crystal, symmetry, system, functional, remark, result, lab value
delafossite silver indium oxide, No. 166, "Sb_In, 1 in 7", DFT (r2SCAN), -, "a 3.304 angstrom; c-axis lattice parameter 19.09 angstrom; doped-site bond distance d_avg, averaged over the 6 nearest neighbours 2.181 angstrom; ΔV/V (per-atom volumes) 1.930 %", -
Hf6ZrC3N4, No. 12, -, DFT (r2SCAN), -, a 5.623 angstrom; unit-cell parameter b 3.246 angstrom; c-axis lattice parameter 18.62 angstrom, -
Rb2WClBr5, No. 107, -, DFT (r2SCAN), -, a 7.435 angstrom; c-axis lattice parameter 10.30 angstrom, -
Mn4CrO8, C2/m, "Co substituting for Mn (site 2 of 3), 1 in 8", DFT (r2SCAN), not the ground state, "a 10.28 angstrom; unit-cell parameter b 5.717 angstrom; c-axis lattice parameter 5.940 angstrom; doped-site bond distance d_avg, averaged over the 6 nearest neighbours 2.113 angstrom; ΔV/V (per-atom volumes) -2.277 %", -
CaMgAg4, No. 216, "Cd_Mg, 1 in 4", DFT (r2SCAN), -, "a 7.894 angstrom; doped-site bond distance d_avg, averaged over the 16 nearest neighbours 3.311 angstrom; ΔV/V (per-atom volumes) -0.167 %", -
PtCoO2, R-3m, -, DFT (r2SCAN), -, a 2.825 angstrom; c-axis lattice parameter 17.85 angstrom; mass per unit volume 11.55 g/cm^3; ⟨d_NN⟩ 1.924 angstrom; mean interatomic distance between platinum and its 2 nearest neighbouring atoms 2.003 angstrom, "a = 2.82, c = 17.8 Å (delafossite)"
Hg2Zn2S3Te, No. 156, -, DFT (r2SCAN), -, a 4.080 angstrom; c-axis lattice parameter 13.73 angstrom; mass per unit volume 6.341 g/cm^3; ⟨d_NN⟩ 2.457 angstrom; shortest interatomic contact 2.318 angstrom, -
silicon (Si), No. 11, "Al_Si (site 7 of 9), 1 in 36", DFT (r2SCAN), -, "a 6.671 angstrom; unit-cell parameter b 3.830 angstrom; c-axis lattice parameter 14.86 angstrom; doped-site bond distance d_avg, averaged over the 4 nearest neighbours 2.440 angstrom; ΔV/V (per-atom volumes) 0.703 %", -
antiferrodistortive STO, -, "Mo_Sr, 1 in 8", DFT (r2SCAN), -, "a 5.497 angstrom; c-axis lattice parameter 7.791 angstrom; doped-site bond distance d_avg, averaged over the 12 nearest neighbours 2.690 angstrom; ΔV/V (per-atom volumes) -1.230 %", -
ordered Ga2Se1.5Te1.5, No. 8, -, DFT (r2SCAN), -, a 13.35 angstrom; unit-cell parameter b 4.081 angstrom; c-axis lattice parameter 11.79 angstrom, -
Y15ScSi16, No. 42, -, DFT (r2SCAN), -, a 8.533 angstrom; unit-cell parameter b 15.31 angstrom; c-axis lattice parameter 21.07 angstrom, -
TiTaFeCo, No. 216, -, DFT (r2SCAN), -, a 6.048 angstrom; mass per unit volume 10.32 g/cm^3; ⟨d_NN⟩ 2.619 angstrom; shortest interatomic contact 2.619 angstrom, -
TiVGe, No. 129, "As_Ge, 1 in 8", DFT (r2SCAN), -, "a 3.570 angstrom; c-axis lattice parameter 7.029 angstrom; doped-site bond distance d_avg, averaged over the 9 nearest neighbours 2.595 angstrom; ΔV/V (per-atom volumes) -0.195 %", -
B11 TiAu, -, "Y_Ti, 1 in 16", DFT (r2SCAN), -, "a 3.360 angstrom; c-axis lattice parameter 6.105 angstrom; doped-site bond distance d_avg, averaged over the 14 nearest neighbours 3.075 angstrom; ΔV/V (per-atom volumes) 2.423 %", -
Ba2RuO2Se2, No. 12, "As_Se, 12.5% As", DFT (r2SCAN), -, a 12.31 angstrom; unit-cell parameter b 4.059 angstrom; c-axis lattice parameter 7.247 angstrom; ΔV/V (per-atom volumes) 0.597 %, -
Pd3Cu2In, No. 12, "Sn_In, 1 in 6", DFT (r2SCAN), -, "a 4.159 angstrom; unit-cell parameter b 12.46 angstrom; c-axis lattice parameter 6.744 angstrom; doped-site bond distance d_avg, averaged over the 14 nearest neighbours 2.905 angstrom; ΔV/V (per-atom volumes) 0.056 %", -
WMoIrAg, -, "(001) film, about 10 Å thick (on the ordered crystal's own axes)", DFT (PBEsol), -, a 2.750 angstrom; unit-cell parameter b 4.464 angstrom; ⟨d_NN⟩ 2.682 angstrom; thickness between the outermost atoms 7.804 angstrom, -
niobium monosulfide (NbS), No. 156, "Pb_Nb, 1 in 18", DFT (r2SCAN), -, "a 3.328 angstrom; c-axis lattice parameter 3.364 angstrom; doped-site bond distance d_avg, averaged over the 6 nearest neighbours 2.714 angstrom; ΔV/V (per-atom volumes) 3.274 %", -
monoclinic nickel(II) tungstate, -, "Ce_W, 1 in 4", DFT (PBEsol), not the ground state, "a 4.557 angstrom; unit-cell parameter b 5.523 angstrom; c-axis lattice parameter 5.068 angstrom; doped-site bond distance d_avg, averaged over the 6 nearest neighbours 2.231 angstrom; ΔV/V (per-atom volumes) 2.206 %", -
NbMo, No. 227, -, DFT (r2SCAN), -, a 6.433 angstrom; mass per unit volume 9.426 g/cm^3; ⟨d_NN⟩ 2.785 angstrom; shortest interatomic contact 2.785 angstrom, -
strontium thiogallate (SrGa2S4), No. 66, "K_Sr, 1 in 4", DFT (r2SCAN), -, "a 6.049 angstrom; unit-cell parameter b 10.59 angstrom; c-axis lattice parameter 10.62 angstrom; doped-site bond distance d_avg, averaged over the 8 nearest neighbours 3.248 angstrom; ΔV/V (per-atom volumes) 1.774 %", -
TiSn3S8, No. 164, -, r²SCAN+D3(BJ), -, a 3.603 angstrom; c-axis lattice parameter 23.53 angstrom, -
Ca2WO5, No. 5, -, DFT (r2SCAN), -, a 10.61 angstrom; unit-cell parameter b 4.232 angstrom; c-axis lattice parameter 6.529 angstrom; mass per unit volume 4.713 g/cm^3; ⟨d_NN⟩ 1.968 angstrom; angle between the a and c axes of the conventional cell 124.2 °, -
Co4Al5Si, No. 12, -, DFT (r2SCAN), -, a 12.01 angstrom; unit-cell parameter b 3.962 angstrom; c-axis lattice parameter 5.465 angstrom; mass per unit volume 5.095 g/cm^3; ⟨d_NN⟩ 2.366 angstrom; angle between the a and c axes of the conventional cell 91.26 °, -
GdO2, No. 12, -, DFT (PBEsol), -, a 6.545 angstrom; unit-cell parameter b 3.877 angstrom; c-axis lattice parameter 6.277 angstrom; mass per unit volume 7.964 g/cm^3; ⟨d_NN⟩ 2.002 angstrom; angle between the a and c axes of the conventional cell 97.70 °, -
SrGeP2, No. 122, "Ba_Sr, 1 in 8", DFT (r2SCAN), -, "a 6.991 angstrom; c-axis lattice parameter 8.034 angstrom; doped-site bond distance d_avg, averaged over the 4 nearest neighbours 3.162 angstrom; ΔV/V (per-atom volumes) 0.947 %", -
BTO (BaTiO3), No. 11, "Cs_Ba, 1 in 6", hybrid DFT (HSE06), -, "a 5.766 angstrom; unit-cell parameter b 5.281 angstrom; c-axis lattice parameter 6.875 angstrom; doped-site bond distance d_avg, averaged over the 5 nearest neighbours 3.011 angstrom; ΔV/V (per-atom volumes) 2.583 %", -
HfCrN, No. 129, "Mn_Cr, 1 in 8", DFT (r2SCAN), "doubtful: the cells may be in different spin or electronic states, so their differences needn't come from the stated change", a 3.135 angstrom; c-axis lattice parameter 7.463 angstrom; ΔV/V (per-atom volumes) 3.415 %, -
Au2AgIn2Sn, No. 115, -, DFT (r2SCAN), -, a 4.670 angstrom; c-axis lattice parameter 6.373 angstrom, -
SrMg4Ge3, No. 123, -, DFT (r2SCAN), -, a 4.538 angstrom; c-axis lattice parameter 8.776 angstrom, -
HgZnSeTe, No. 160, "In_Hg (next to 3 Se and 1 Te), 1 in 8", DFT (r2SCAN), -, "a 4.373 angstrom; c-axis lattice parameter 42.47 angstrom; doped-site bond distance d_avg, averaged over the 4 nearest neighbours 2.704 angstrom; ΔV/V (per-atom volumes) 1.056 %", -
Ti3C2O, No. 12, "Mo_Ti (site 1 of 2), 1 in 18", DFT (r2SCAN), -, "a 5.274 angstrom; unit-cell parameter b 9.146 angstrom; c-axis lattice parameter 5.297 angstrom; doped-site bond distance d_avg, averaged over the 6 nearest neighbours 2.196 angstrom; ΔV/V (per-atom volumes) 0.269 %", -